At the PET-OMAD-S (machine-learned potential) level, rhombohedral In2Ga2PAs3 (space group R3m) ((10-10)-plane biaxial strain: +3%) shows a volume of 26 Å³/atom.
At the PBEsol level, orthorhombic SnPb3Se2Te2 (space group Fmm2) shows a volume of 31 Å³/atom.
According to LDA, monoclinic Bi3Tl3Se2STe3 (space group Cm) has a volume of 30 Å³/atom.
At the MS-B86bl level, hexagonal SrCu2Al3 (space group P6/mmm) shows a volume of 18 Å³/atom.
At the HSE06 level, orthorhombic ZrPd2Hg (space group Fmmm) shows a volume of 17 Å³/atom.
At the PBEsol level, trigonal In2GaAs3 (space group P3m1) shows a volume of 26 Å³/atom.
At the PET-OMat-S (machine-learned potential) level, monoclinic Ca2Ni2Ga (space group C2/m) shows a volume of 19 Å³/atom.
According to PBEsol, orthorhombic AlBN2 (space group Pmc21) ((100)-plane biaxial strain: -1.2%) has a volume of 8 Å³/atom.
At the r2SCAN level, tetragonal ZrAgGa2 (space group P4/mmm) (4.5 GPa) shows a volume of 17 Å³/atom.
According to r2SCAN, rhombohedral Pb3MgSnS5 (space group R3m) has a volume of 24 Å³/atom.
At the r2SCAN level, PdPtH6 (space group R-3) shows a volume of 9 Å³/atom.
According to r2SCAN, monoclinic PbCd2SeTe2 (space group Cm) (-1.5% strain applied along the [010] axis) has a volume of 36 Å³/atom.
According to r2SCAN, trigonal Sn3Pb3Si2 (space group P3m1) has a volume of 33 Å³/atom.
At the MACE-MPA-0 (machine-learned potential) level, cubic IrPdCuAl (space group F-43m) (-1% strain applied along the [110] axis) shows a volume of 14 Å³/atom.
Measurements on NiAl (Pm-3m) find a volume of 11.96 Å³/atom (diffraction). At the PBEsol level, cubic NiAl (space group P213) shows a volume of 12 Å³/atom.
As measured, CdP2 (Pna21) has a volume of 23.07 Å³/atom (diffraction). At the SOGGA level, CdP2 (space group I4122) shows a volume of 21 Å³/atom.